Simulation summary

compound, space group, system, observed, method, remark, result
Zn₅STe₄, "I4̄, No. 82", -, -, HSE, -, theoretical min. direct gap 2.236 eV; median of the optical transition energies 5.601 eV
C4Br4S3, P-1, +1.5% biaxial strain in the (010) plane, -, HSE06+D3, -, theoretical min. direct gap 2.797 eV
Ga7AlTe2Se6, P3m1, -1% uniaxial strain along [1-100], -, AK13, -, theoretical min. direct gap 1.984 eV
Be₂Zn₅S₇, "R3m, No. 160", -, -, HSE, -, theoretical min. direct gap 3.688 eV; reciprocal of the direction-averaged inverse hole effective mass 0.545 m0
PbCd₂Se₃, "P3m1, No. 156", -, -, PBEsol0, -, theoretical min. direct gap 2.448 eV
YSc₇N₈, "R3̄m, No. 166", -, -, HSE, -, theoretical min. direct gap 1.900 eV
C₂H₈ClNOSi, "P1̄, No. 2", -, -, PBEsol+D3(BJ), -, theoretical min. direct gap 4.907 eV
palmierite-type barium orthovanadate, -, -, "band gap = 3.8 eV (powder, diffuse reflectance)", GW (G0W0@r²SCAN), -, theoretical min. direct gap 6.462 eV
Ag₃Cd₂AsO₆, "C2/m, No. 12", -, -, HSE, -, theoretical min. direct gap 1.429 eV
C₁₈H₁₀F₆, "P1̄, No. 2", 2 GPa, -, r²SCAN+D3(BJ), -, theoretical min. direct gap 1.192 eV
Mg₂Zn₄Se₅Te, "Cm, No. 8", "ε_biax = +2% in the (100) plane, all other strains zero", -, M11, -, theoretical min. direct gap 6.838 eV
CdGaAlSe₂TeS, "P1, No. 1", cell parameters taken from MgGaAlSe₂TeS, -, r²SCAN, -, theoretical min. direct gap 1.992 eV
Sr₃ZrTi₂O₉, "P3̄m1, No. 164", cell parameters taken from Ba₃ZrTi₂O₉, -, evGW0@r²SCAN, -, theoretical min. direct gap 4.364 eV
HfTi₃O₈, "Cm, No. 8", -, -, PBE0, -, theoretical min. direct gap 4.785 eV
C3H5N3O4, Cc, at 6 GPa, -, DD-r²SCANH, -, theoretical min. direct gap 6.313 eV
HgZn₃SeTe₃, "Amm2, No. 38", -, -, B1WC, -, theoretical min. direct gap 0.845 eV
chalcopyrite cadmium silicon arsenide, -, +1% [001] uniaxial strain, "unstrained CdSiAs2 (chalcopyrite, I-42d): band gap = 1.6 eV (298 K)", r²SCAN, -, theoretical min. direct gap 1.082 eV
MgZn₃STe₃, "Amm2, No. 38", +2% [100] uniaxial strain, -, MS2, -, theoretical min. direct gap 0.781 eV
In4GaAs5, I-4, -, "Ga0.2In0.8As (alloy, F-43m): band gap = 0.51 eV (film, 300 K, direct, epitaxial single crystal on (100) GaAs, n = 1e17 to 1e18 cm-3, electroreflectance)", r²SCAN0, -, theoretical min. direct gap 1.365 eV
GeSi2O6, C222, "+1.6% biaxial strain in the (001) plane, other dimensions held", -, mBJ, -, theoretical min. direct gap 7.014 eV
Zn₆Te₅O, "I222, No. 23", -, -, r²SCAN, doubtful: the gap is so narrow that the bands may be crossed or inverted, theoretical min. direct gap 0.109 eV
K₂CN₂ (potassium cyanamide), "C2/m, No. 12", -, -, DD-r²SCANH, -, theoretical min. direct gap 6.405 eV
ZnGa₂SnN₄, "Pm, No. 6", -, -, HISS, -, theoretical min. direct gap 2.455 eV; reciprocal of the direction-averaged inverse hole effective mass 0.588 m0
NaLi₃Nb₄O₁₂, "Im3̄m, No. 229", -, -, DD-PBE0, -, theoretical min. direct gap 3.028 eV